MgCu2TiSe4 (space group I-4) was studied in MACE-MPA-0 (machine-learned potential), where its elastic constant C44 equals 20.36 GPa, its Poisson's ratio (Hill average) equals 0.364, its longitudinal speed of sound in a polycrystal equals 4.035 km/s, its transverse speed of sound in a polycrystal equals 1.866 km/s and its elastic Debye temperature equals 218.3 K. ZrV₂Te₄ (space group Cm) was studied in PBEsol+DMFT, where its largest lasting moment of a d shell in the paramagnet equals 3.006 μB and its largest instantaneous moment of a d shell equals 3.216 μB. Within DFT-PBEsol, NiAgSn2 (space group P21/m) (on the lattice of NiCuSn2) is found to have a density of states within about 0.2 eV of the Fermi level of 0.357 states/eV per atom. Within DFT (LDA), Ta₃B₄ (space group Immm) (remark: doubtful: it includes the strain energy of another functional's geometry) is found to have a formation energy of -0.8 eV/atom. Within DFT-PBEsol, Nb2MnIr2NiAl2 (space group P-4m2) is found to have a volume of 14 Å³/atom. HfZr₂SiC₄ (space group P3m1) (P = 5 GPa) was studied in DFT-PBEsol, where its electron effective mass equals 0.49 m_e. Within DFT-r2SCAN, HgBi₂O₄ (space group C2/m) (remark: doubtful) is found to have an electron effective mass of 1.05 m_e. Within MACE-MPA-0+D3(BJ) (machine-learned potential), Hg₂Cd₄S₃Se₃ (space group P3m1) is found to have a volume of 27 Å³/atom. Within SOGGA11, AgAuBr₄ (space group C2/m) is found to have a median energy of the optical transitions of 0.834 eV. MnCN2 (space group P-6m2) was studied in DFT-PBEsol (remark: doubtful: the gap is so narrow that the bands may be inverted), where its electron effective mass equals 1.59 m_e. Within HSEsol, ScRh4In3 (space group R-3m) (+4.5% shear strain between [1-100] and [0001]) (remark: doubtful: the average over energy may be far from the value at the Fermi level itself, and can even change the other way) is found to have a density of states within about 0.2 eV of the Fermi level of 0.313 states/eV per atom. CsTmS₂ (space group R-3m) (+2% isotropic strain within the (0001) plane) was studied in DFT-PBEsol, where its strain normal to the (0001) plane equals -1.154 %. Within DFT-r2SCAN, perovskite lanthanum indate (+2.4% isotropic strain within the (001) plane) is found to have a lattice constant a of 6.100 Å, a lattice constant b of 8.456 Å, a lattice constant c of 5.598 Å, a density of 6.940 g/cm³, a mean distance to the nearest neighbour of 2.219 Å and a shortest distance from La to its first shell of neighbours of 2.371 Å. When LaInO3 (Pnma) is measured, a = 5.932, b = 8.214, c = 5.718 Å (powder XRD, on the paper's own axes). LaLuBi₂ (space group P4/mmm) was studied in DFT-HSE06, where its density of states within about 0.2 eV of the Fermi level equals 0.079 states/eV per atom. Within DFT-r2SCAN, Sr₃SiS (space group Pm-3m) is found to have a volume of 35 Å³/atom. Ca₄Ni₄Si₃Ge (space group R3) (+3% isotropic strain within the (0001) plane) was studied in DFT-HSE06, where its density of states within about 0.4 eV of the Fermi level equals 0.260 states/eV per atom, its energy relative to the unstrained cell equals 13.88 meV/atom and its mean in-plane stress, positive in tension equals 3.633 GPa. Within DFT-PBEsol, MnCo2In (space group Fm-3m) (on the lattice of MnCo2Al) is found to have a bulk modulus of 340 GPa. AgBC4N4 (space group P-43m) (+0.8% uniaxial strain along [001]) was studied in MACE-MPA-0 (machine-learned potential), where its volume equals 19 Å³/atom. Within DFT-r2SCAN, Ruddlesden–Popper Sr₃Ti₂O₇ (space group I4/mmm) (-4.5% (110) biaxial strain, out-of-plane dimension fixed) is found to have an electron effective mass of 0.59 m_e. Within DFT-r2SCAN, Ca3TiN3 (space group Cmcm) (remark: doubtful: it includes the strain energy of another functional's geometry) is found to have a formation energy of -1.2 eV/atom. Within MVS, TaIrCo₄ (space group F-43m) is found to have a calculated band gap of 0.0 eV. Within r²SCAN+D3(BJ)-ATM, C4H12F4O2Se2Sn2 (space group P-1) (at 4 GPa) is found to have a volume of 10 Å³/atom. Within PET-OMat-S+D3(BJ) (machine-learned potential), Cd2Hg6S5Se3 (space group P3m1) is found to have a volume of 27 Å³/atom. Within v2-sregTM, ScCoBC (space group Pmm2) is found to have a density of states within about 0.4 eV of the Fermi level of 0.542 states/eV per atom.